{"formula": "Cu2ZnGeTe2S2", "sg": "P1", "case": "temperature: 300, bands: hse06, carriers: electrons, doping: 19", "xc": "strained cells' levels (r2SCAN, without spin-orbit coupling)", "electrons' deformation potential [eV]": 5.0}
{"formula": "Mg₂CdZn₂Te₅", "sg": "I4̄m2, #119", "xc": "DD-RSH-CAM with spin-orbit coupling", "calculated band gap [eV]": 2.6}
{"formula": "Ca₂Sn₃O₈", "sg": "C2/m, #12", "case": "temperature: 300, grain: 20, mass of: Sn, mass: 47.9", "xc": "Boltzmann equation in PET-MAD, on a structure that the potential relaxed and DFT didn't, with Sn's mass set to 47.9", "share of the lattice thermal conductivity that is tunnelling between modes at 300 K by the Boltzmann equation in a learned potential, with one element's mass changed [%]": 3.27, "share of the heat-carrying phonons' scattering that is by four-phonon collisions at 300 K by the Boltzmann equation in a learned potential, with one element's mass changed [%]": 3.4, "free path beyond which half of the heat is carried at 300 K by the Boltzmann equation in a learned potential, with one element's mass changed [nm]": 50.8, "lattice thermal conductivity along a at 300 K by the Boltzmann equation in a learned potential, with one element's mass changed [W/(m K)]": 8.16, "lattice thermal conductivity along b at 300 K by the Boltzmann equation in a learned potential, with one element's mass changed [W/(m K)]": 12.84, "lattice thermal conductivity along c at 300 K by the Boltzmann equation in a learned potential, with one element's mass changed [W/(m K)]": 12.85}
{"formula": "calcite-type indium(III) borate", "sg": "R3̄c, #167", "expt.": "bulk modulus 158 GPa (synchrotron powder XRD in a diamond anvil cell at room temperature)", "xc": "DFT (r2SCAN)", "bulk modulus [GPa]": 174}
{"formula": "NdZnGa3", "sg": "I4mm", "xc": "DFT (PBEsol)", "logarithmic mean energy of the phonons that couple [meV]": 10.4, "product of λ and the phonons' mean square energy [meV²]": 64}
{"formula": "Ca2Pd2In", "sg": "C2/c", "xc": "DFT (r2SCAN)", "magnetic moment [μB/atom]": 0.0}
{"formula": "Ca3In2O6", "sg": "Pmc21", "xc": "r2SCAN, of the electrons alone, at long wavelengths", "birefringence": 0.049, "refractive index": 1.975}
{"formula": "NaLaTa₂O₇", "sg": "I4̄m2, #119", "xc": "hybrid DFT (HSE06)", "calculated band gap [eV]": 3.9}
{"formula": "ScV₂O₆", "sg": "P2₁/c, #14", "xc": "r2SCAN+U", "remark": "the magnetic order is undecided", "largest atomic moment [μB]": 0.71, "magnetisation [T]": 0.13, "lead of parallel spins over the best other order [meV per magnetic atom]": 1}
{"formula": "RhBi₂", "sg": "P1̄, #2", "xc": "r2SCAN+D4", "formation energy [eV/atom]": -0.2}
{"formula": "FePt₄", "sg": "I4/m, #87", "case": "(121) surface plane", "xc": "DFT (r2SCAN)", "work function [eV]": 5.4}
{"formula": "TlPr₃O₆", "sg": "Ia3̄, #206", "xc": "DFT (r2SCAN)", "formation energy [eV/atom]": -2.8}